Calculated properties

Calculations on a (110) slab of gallium antimonide GaSb (about 13 Å thick, with arsenic in place of the outermost antimony) with HSE06@PBE yield an electron affinity of 4.0 eV.
Calculations on the (11-20) facet of In2PAs [P3m1] (thickness t = 6.3 Å) with HSE06@PBE yield an ionization energy of 5.7 eV.
With AM05, we obtain for Na2GeO3 [Cmc21] a volume of 14 Å³/atom. Experiment gives Na2GeO3 (Cmc21) a volume of 13.78 Å³/atom (diffraction).
With DFT (PBE), we obtain for the potassium niobium hydride KNbH3 [R-3m] (ε_biaxial = -1%, strain plane (111) in the ordered-cell basis) a lattice constant a of 5.578 Å and a lattice constant c of 6.934 Å.
With rev-vdW-DF2, we obtain for F_{i}⁰ in BN [P-6m2] (periodic cell with 36 atoms) a net spin moment of the cell of 0.903 μB and a largest spin moment on one atom of 0.067 μB.
With PBEsol+D3(BJ), we obtain for the (11-20) surface of CuPt-ordered InAlP2 [R3m] (4.0 Å film) an electron affinity of 3.7 eV.
Calculations on the (001) surface of Ti [Fm-3m] (6.2 Å film) with DFT-LDA yield a work function of 4.0 eV. When Ti (P63/mmc) is measured, the work function is 4.33 eV.
With PBE+D3(BJ), we obtain for Te_{Se}⁰ (site 1 of 2) in a sheet of Ga6Se3Te2S (pure-element reservoirs, 36-atom supercell) (remark: doubtful: it includes the strain energy of another functional's geometry) a defect formation energy of 0.6 eV.
With PBE+D3(BJ), we obtain for a two-dimensional crystal of As2Se3 [R-3m] (2 layers thick) a cleavage energy of 0.4 J/m2.
With DFT (PBE), we obtain for Sb_{Te} in a sheet of WSTe (dopant: Sb, 8.33%) (remark: doubtful) a net spin moment of the cell of 0.493 μB and a largest spin moment on one atom of 0.045 μB.
With DFT (PBEsol), we obtain for the (110) facet of cubic ZnS (thickness t = 7.6 Å) an ionization energy of 6.1 eV. Experimentally, the (110) surface of ZnS (F-43m) has an ionisation energy of 7.5 eV ((110) face, photoemission).
Calculations on the Y-Ni-Pd-Al compound Y3Ni2PdAl3 [P-6] with r2SCAN+rVV10 yield an energy of formation of -0.7 eV/atom.
Calculations on a sheet of monoclinic GeP [C2/m] (1 layer) with rev-vdW-DF2 yield a cleavage energy of 0.4 J/m2.
Calculations on the (110) facet of iron cobalt boride FeCoB [Fmmm] (thickness t = 7.1 Å) with r2SCAN meta-GGA yield a density of states within about 0.2 eV of the Fermi level of 0.599 states/eV per atom, a spin polarisation near the Fermi level of -42.48 % and a largest spin moment on one atom of 2.839 μB.
Calculations on the (11-20) facet of sodium tin phosphide NaSnP [P63mc] (thickness t = 3.9 Å) with DFT (PBEsol) yield an electron affinity of 2.8 eV.
Calculations on the magnesium zinc mercury selenide MgZn2HgSe4 [Pmm2] with DFT (PBE) yield a shear modulus (Hill average) of 19.84 GPa, a Young's modulus (Hill average) of 52.53 GPa, a highest zone-centre vibration of the computed cell of 292.7 cm⁻¹, a Poisson's ratio (Hill average) of 0.324, a longitudinal speed of sound in a polycrystal of 3.775 km/s and a transverse speed of sound in a polycrystal of 1.926 km/s.
Calculations on MoSi3C4 [P3m1] with DFT (PBEsol) yield a lowest optical phonon at the zone centre (negative if imaginary) of 75.37 cm⁻¹.
Calculations on the (10-10) facet of Ni-Zn-Sn compound NiZnSn2 [P-3m1] (thickness t = 7.3 Å) with DFT (PBE) yield a mean distance to the nearest neighbour of 2.564 Å, a distance between the film's outermost nuclei of 5.771 Å and a shortest distance between two atoms of 2.533 Å.
With r2SCAN meta-GGA, we obtain for Sn_{Pb} (site 1 of 4) in Pb3S2Se [P-3m1] (sublattice concentration 1/18) a calculated widest gap near the Fermi level of 0.405 eV and a calculated gap between filled and empty levels of 0.405 eV.
Calculations on Cu_{i}⁰ in antifluorite K2Se [Fm-3m] (selenium-rich, 24 atoms/cell) with DFT-LDA yield a defect formation energy of 2.6 eV.
Calculations on Zn6S4SeTe [P3m1] with DFT (PBEsol) yield a lattice constant a of 3.907 Å and a lattice constant c of 19.19 Å.
With DFT-LDA, we obtain for a two-dimensional crystal of tantalum molybdenum selenide TaMoSe4 [C2/m] (layer count 1) a density of states within about 0.2 eV of the Fermi level of 0.596 states/eV per atom.
Calculations on greenockite (CdS) with Stillinger-Weber (force field) yield a volume of 25 Å³/atom. Experiment gives it a volume of 25.12 Å³/atom (diffraction).
With DFT (PBEsol), we obtain for the indium aluminum phosphide In3AlP4 [P-42m] (-2.4% biaxial strain in the (001) plane) a calculated widest gap near the Fermi level of 1.242 eV and a calculated gap between filled and empty levels of 1.242 eV. Experiment gives In3AlP4 (alloy, P63mc) a band gap of 2.05 eV (nanostructure, 300 K, cathodoluminescence).